{"formula": "Y3Ag3Si2Ge", "sg": "P31m", "case": "As substituting for Si, 1 in 6", "xc": "r2SCAN", "length of lattice vector a [Å]": 7.068, "lattice parameter c [Å]": 4.219, "doped-site bond distance d_avg, averaged over the 9 nearest neighbours [Å]": 2.934, "lattice volume change on a per-atom basis [%]": 0.145}
{"formula": "Cu2ZnSiO4", "sg": "C2/m", "case": "fluorine replacing oxygen (F_O) (4-fold site), 1 in 16", "xc": "r2SCAN", "length of lattice vector a [Å]": 11.46, "lattice constant b [Å]": 2.794, "lattice parameter c [Å]": 5.252, "doped-site bond distance d_avg, averaged over the 4 nearest neighbours [Å]": 2.092, "lattice volume change on a per-atom basis [%]": 0.756}
{"formula": "Cu2CdSnS4", "sg": "Fmm2", "xc": "HSE06", "length of lattice vector a [Å]": 7.945, "lattice constant b [Å]": 7.948, "lattice parameter c [Å]": 10.90, "crystal density [g/cm³]": 4.692, "average nearest-neighbour interatomic distance [Å]": 2.377, "average distance from Sn to its 4 nearest neighbors [Å]": 2.416, "expt.": "Cu2CdSnS4 (tetragonal, I-42m): density = 4.766 g/cm³ (X-ray density)"}
{"formula": "Ga6PSb5", "sg": "Pm", "case": "silicon replacing gallium (Si_Ga) (site 2 of 6), 1 in 12", "xc": "r2SCAN", "length of lattice vector a [Å]": 7.324, "lattice constant b [Å]": 4.321, "lattice parameter c [Å]": 10.32, "doped-site bond distance d_avg, averaged over the 4 nearest neighbours [Å]": 2.545, "lattice volume change on a per-atom basis [%]": -0.219}
{"formula": "LiLuS2", "sg": "R-3m", "case": "nitrogen replacing sulfur (N_S), 1 in 14", "xc": "r2SCAN", "length of lattice vector a [Å]": 3.786, "lattice parameter c [Å]": 18.34, "doped-site bond distance d_avg, averaged over the 6 nearest neighbours [Å]": 2.642, "lattice volume change on a per-atom basis [%]": -2.176}
{"formula": "Sr8Sb5Te", "sg": "I-4", "xc": "r2SCAN", "length of lattice vector a [Å]": 9.998, "lattice parameter c [Å]": 10.01}
{"formula": "Nb3Mo4", "sg": "R3m", "xc": "r2SCAN", "length of lattice vector a [Å]": 4.529, "lattice parameter c [Å]": 19.54}
{"formula": "Mg3Y3RhPd2", "sg": "P-62m", "xc": "r2SCAN", "length of lattice vector a [Å]": 7.387, "lattice parameter c [Å]": 4.069, "crystal density [g/cm³]": 5.659, "average nearest-neighbour interatomic distance [Å]": 2.839, "shortest interatomic distance [Å]": 2.702}
{"formula": "Ga4Al4As5Sb3", "sg": "P3m1", "xc": "r2SCAN", "length of lattice vector a [Å]": 4.130, "lattice parameter c [Å]": 27.30}
{"formula": "Ca5Cu2In", "sg": "Fmmm", "xc": "r2SCAN", "length of lattice vector a [Å]": 11.18, "lattice constant b [Å]": 11.18, "lattice parameter c [Å]": 14.72}
{"formula": "W2S3Se", "sg": "P3m1", "xc": "r2SCAN+D3(BJ)", "length of lattice vector a [Å]": 3.200, "lattice parameter c [Å]": 12.56}
{"formula": "MgSiO3 ilmenite", "case": "bromine replacing oxygen (Br_O), 2.38% Br", "xc": "HSE06", "length of lattice vector a [Å]": 4.784, "lattice parameter c [Å]": 13.78, "doped-site bond distance d_avg, averaged over the 3 nearest neighbours [Å]": 2.396, "lattice volume change on a per-atom basis [%]": 4.854}
{"formula": "Sn3As2Se6", "sg": "P-3", "xc": "r2SCAN", "length of lattice vector a [Å]": 7.296, "lattice parameter c [Å]": 6.809}
{"formula": "CuGa3As2Te2", "sg": "P-4m2", "xc": "r2SCAN", "length of lattice vector a [Å]": 4.121, "lattice parameter c [Å]": 11.77}
{"formula": "Mg2GeO4", "sg": "Fddd", "xc": "HSE06", "length of lattice vector a [Å]": 6.020, "lattice constant b [Å]": 9.609, "lattice parameter c [Å]": 10.78, "crystal density [g/cm³]": 3.946, "average nearest-neighbour interatomic distance [Å]": 1.818, "shortest interatomic distance [Å]": 1.750, "expt.": "Mg2GeO4 (orthorhombic, Pnma): density = 4.02 g/cm³"}
{"formula": "Cu7GaSi2", "sg": "I4/mmm", "xc": "r2SCAN", "length of lattice vector a [Å]": 3.990, "lattice parameter c [Å]": 16.49, "crystal density [g/cm³]": 7.220, "average nearest-neighbour interatomic distance [Å]": 2.394, "shortest interatomic distance [Å]": 2.349}
{"formula": "delafossite PdCoO2", "sg": "R-3m", "case": "Ru substituting for Co, 1 in 7", "xc": "r2SCAN", "length of lattice vector a [Å]": 2.864, "lattice parameter c [Å]": 17.82, "doped-site bond distance d_avg, averaged over the 6 nearest neighbours [Å]": 2.002, "lattice volume change on a per-atom basis [%]": 2.784}
{"formula": "YB6", "sg": "Pm-3m", "case": "bromine replacing boron (Br_B), 1 in 24", "xc": "PBEsol", "length of lattice vector a [Å]": 4.200, "doped-site bond distance d_avg, averaged over the 5 nearest neighbours [Å]": 2.424, "lattice volume change on a per-atom basis [%]": 9.352}
{"formula": "rhombohedral As2Te3", "case": "silicon replacing arsenic (Si_As), 1 in 14", "xc": "r2SCAN+D3(BJ)", "length of lattice vector a [Å]": 4.028, "lattice parameter c [Å]": 29.82, "doped-site bond distance d_avg, averaged over the 6 nearest neighbours [Å]": 2.808, "lattice volume change on a per-atom basis [%]": -0.659}
{"formula": "InAl4P5", "sg": "Cm", "xc": "r2SCAN", "length of lattice vector a [Å]": 13.03, "lattice constant b [Å]": 3.929, "lattice parameter c [Å]": 9.631}
{"formula": "MgLa2MoO6", "sg": "R-3", "xc": "r2SCAN", "length of lattice vector a [Å]": 5.681, "lattice parameter c [Å]": 13.47}
{"formula": "NbIr", "case": "(101) film, about 9 Å thick", "xc": "PBEsol", "length of lattice vector a [Å]": 2.841, "lattice constant b [Å]": 4.786, "average nearest-neighbour interatomic distance [Å]": 2.687, "thickness d from the bottommost to the topmost atom [Å]": 6.783}
{"formula": "AgCuGa", "sg": "P-6m2", "case": "germanium replacing gallium (Ge_Ga), 1 in 12", "xc": "r2SCAN", "length of lattice vector a [Å]": 4.272, "lattice parameter c [Å]": 2.836, "doped-site bond distance d_avg, averaged over the 11 nearest neighbours [Å]": 2.758, "lattice volume change on a per-atom basis [%]": 0.655}
{"formula": "FeSi2", "sg": "Cmce", "case": "chlorine replacing silicon (Cl_Si) (site 1 of 2), 1 in 16", "xc": "r2SCAN", "length of lattice vector a [Å]": 9.946, "lattice constant b [Å]": 7.816, "lattice parameter c [Å]": 7.758, "doped-site bond distance d_avg, averaged over the 9 nearest neighbours [Å]": 2.550, "lattice volume change on a per-atom basis [%]": 2.806}
{"formula": "cubic CoGe", "xc": "r2SCAN", "length of lattice vector a [Å]": 4.579, "crystal density [g/cm³]": 9.104, "average nearest-neighbour interatomic distance [Å]": 2.357, "average distance from Co to its 13 nearest neighbors [Å]": 2.619, "expt.": "a = 4.637 Å (FeSi type (B20)); CoGe (Ni3Sn4 type, C2/m): density = 8.24 g/cm³ (pycnometric)"}
{"formula": "Mg2RuIn", "sg": "P63/mmc", "case": "tin replacing indium (Sn_In), 1 in 8", "xc": "r2SCAN", "length of lattice vector a [Å]": 4.609, "lattice parameter c [Å]": 8.397, "doped-site bond distance d_avg, averaged over the 3 nearest neighbours [Å]": 2.615, "lattice volume change on a per-atom basis [%]": 0.056}
{"formula": "K2PuCl6", "sg": "C2/m", "xc": "PBEsol", "length of lattice vector a [Å]": 12.62, "lattice constant b [Å]": 7.158, "lattice parameter c [Å]": 7.364, "expt.": "b = 7.611 Å (powder X-ray diffraction, on the paper's own axes)"}
{"formula": "ZnTa2O6", "sg": "P42/mnm", "case": "Ca substituting for Ta, 1 in 8", "xc": "r2SCAN", "length of lattice vector a [Å]": 4.760, "lattice parameter c [Å]": 9.380, "doped-site bond distance d_avg, averaged over the 6 nearest neighbours [Å]": 2.272, "lattice volume change on a per-atom basis [%]": 2.458}
{"formula": "Sc2CrPt9", "sg": "P4/mmm", "xc": "r2SCAN", "length of lattice vector a [Å]": 3.949, "lattice parameter c [Å]": 11.89}
{"formula": "TaW3S4Se4", "sg": "Pm", "case": "niobium replacing tungsten (Nb_W) (site 3 of 3), 1 in 6", "xc": "r2SCAN+D3(BJ)", "length of lattice vector a [Å]": 5.705, "lattice constant b [Å]": 3.299, "lattice parameter c [Å]": 12.68, "doped-site bond distance d_avg, averaged over the 6 nearest neighbours [Å]": 2.510, "lattice volume change on a per-atom basis [%]": 1.030}
{"formula": "Mn2Fe5Co", "sg": "R3m", "case": "Ni substituting for Fe (site 5 of 5), 20% Ni", "xc": "r2SCAN", "length of lattice vector a [Å]": 2.422, "lattice parameter c [Å]": 47.73, "doped-site bond distance d_avg, averaged over the 12 nearest neighbours [Å]": 2.451, "lattice volume change on a per-atom basis [%]": 0.521}
{"formula": "Zr5MnSb3", "sg": "P63/mcm", "case": "niobium replacing zirconium (Nb_Zr) (8-fold site), 1 in 20", "xc": "r2SCAN", "length of lattice vector a [Å]": 8.650, "lattice parameter c [Å]": 5.822, "doped-site bond distance d_avg, averaged over the 8 nearest neighbours [Å]": 3.003, "lattice volume change on a per-atom basis [%]": -0.713}